Calculated properties

Task: estimate the HSE06 result for the hexagonal BiNa3(0001) surface [P6_3/mmc, no. 194] (t_film = 5.6 Å) (remark: doubtful).
Answer: work function 3.78 eV

Task: estimate the PBE+D3 result for As2S3 [P2_1/c, no. 14].
Answer: calculated band gap 1.50 eV
In experiments on it, the band gap is 2.5 eV (monoclinic).

Q: What does PBE give for the CuLaSbO(100) surface [P4/nmm, no. 129] (t_film = 8.2 Å)?
A: The surface energy is 0.62 J/m².

Q: What does rVV10 give for a free-standing 2D crystal of GaS [R-3m, no. 166] (1L)?
A: The ionization energy is 6.33 eV.
Experimentally, GaS (P63/mmc) has an ionisation energy of 6.5 eV (ultraviolet photoemission in ultrahigh vacuum).

Q: What does r²SCAN give for the YB4(100) surface [P4/mbm, no. 127] (t_film = 3.5 Å) (remark: doubtful: it includes the strain energy of another functional's geometry)?
A: The surface energy is 2.13 J/m².

Q: What does HSE06 give for the neutral H interstitial (H_i) in ordered KTa0.5Nb0.5O3 [P4/mmm, no. 123] (40-atom supercell)?
A: The calculated widest gap near the Fermi level is 2.620 eV and the calculated gap between filled and empty levels is 0.000 eV.
Measurements on undoped KTa0.5Nb0.5O3 (alloy) find a band gap of 3.6 eV.

Task: estimate the PBE result for the AlYO3(11-20) surface [R-3c, no. 167] (t_film = 10.6 Å).
Answer: calculated band gap 3.99 eV

Task: estimate the r2SCAN+rVV10 result for a sheet of Hf2SSe3 [Pm] (1 layer).
Answer: hole mass (harmonic mean over directions) 0.206 m_e

Task: estimate the PBE result for a neutral Co vacancy in V2CoNiSi2 [P-4m2] (24-atom cell, from the pure elements).
Answer: formation energy 1.78 eV

Q: What does LDA give for the ordered In0.5Ga0.5P0.5Sb0.5(11-20) surface [P3m1, no. 156] (t_film = 8.4 Å)?
A: The electron affinity is 3.99 eV.

Task: estimate the PBE result for the (10-10) surface of HfSiO4 [P63mc] (5.1 Å film).
Answer: ionization energy 7.59 eV

Task: estimate the PET-MAD-S 1.6+D3(BJ) (machine-learned potential) result for a neutral Ta interstitial (Ta_i) in ordered Ta0.5Nb0.5P [Cm, no. 8] (24-atom supercell, referenced to the pure elements).
Answer: formation energy 6.25 eV

Q: What does Stillinger-Weber (force field) give for ordered Cd0.5Zn0.5S0.75Te0.25 [P3m1, no. 156]?
A: The volume is 24.2 Å³ per atom.

Task: estimate the PBE result for a neutral O monovacancy (VO) (next to 6 Mg) in ordered Mg0.75Zn0.25O [Pm-3m, no. 221] (32-atom supercell, referenced to the pure elements).
Answer: formation energy 6.66 eV

Task: estimate the PBEsol result for Ti2HfN3 [C2/c, no. 15].
Answer: density of states within about 0.4 eV of the Fermi level 0.402 states/eV per atom

Task: estimate the PBE result for Mo substituting for Fe in Co4Al3Fe [Im-3m] (1 in 4).
Answer: density of states within about 0.4 eV of the Fermi level 0.482 states/eV per atom, spin polarisation near the Fermi level 30.99 %, net spin moment of the cell 18 μB and largest spin moment on one atom 2.720 μB